Calculated properties

Ti2Mo2Se5Te3 [P3m1], +1% biaxial strain in the (0001) plane
functional: vdW-DF-cx
volume: 23 Å³ per atom

ordered Si0.5Sn0.5 [Imm2, no. 44], uniaxial [001] strain of -4.5%
functional: r2SCAN meta-GGA
volume: 28 Å³ per atom

ordered Sc0.25In0.5Al0.25N [Cmmm, no. 65], uniaxial [001] strain of -3%
functional: r2SCAN meta-GGA
volume: 11 Å³ per atom

YTiSi [P4/nmm, no. 129]
functional: vdW-DF3-opt1
volume: 20 Å³ per atom

ordered Ga0.5Al0.5N [P4/mmm, no. 123], 12 GPa
functional: r2SCAN meta-GGA
volume: 8 Å³ per atom

Ba2Pt3 [R-3m, no. 166]
functional: DFT (PBEsol)
volume: 27 Å³ per atom

GdIr2Ga2 [I4/mmm, no. 139], uniaxial [001] strain of +1%
functional: MS-B86bl
volume: 18 Å³ per atom

FeI4 [Cmmm]
functional: r2SCAN+rVV10
remark: doubtful: it relaxed to a cell whose proportions differ from the given one's by over 8%
volume: 35 Å³ per atom

Rb2PdH4 [P42/mnm, no. 136]
functional: DFT (PBEsol)
volume: 20 Å³ per atom
lab value: volume 20.60 Å³/atom (diffraction)

Li2TlBiI4Br2 [P1]
functional: r2SCAN meta-GGA
volume: 38 Å³ per atom

TiRhPt [Imm2, no. 44]
functional: DFT (PBEsol)
volume: 15 Å³ per atom

ordered Cs0.5Rb0.5InBr3 [Cm, no. 8]
functional: r2SCAN meta-GGA
volume: 43 Å³ per atom

B2NAs [P-4m2], +0.8% uniaxial strain along [001]
functional: GFN1-xTB (tight binding)
volume: 10 Å³ per atom

ZrIr2Pt [Cmmm, no. 65]
functional: optB88-vdW
volume: 16 Å³ per atom

LiAgPb2I6 [R3, no. 146]
functional: r2SCAN meta-GGA
volume: 38 Å³ per atom

WPt3 [P4/mmm, no. 123]
functional: PET-OMAD-S (machine-learned potential)
volume: 15 Å³ per atom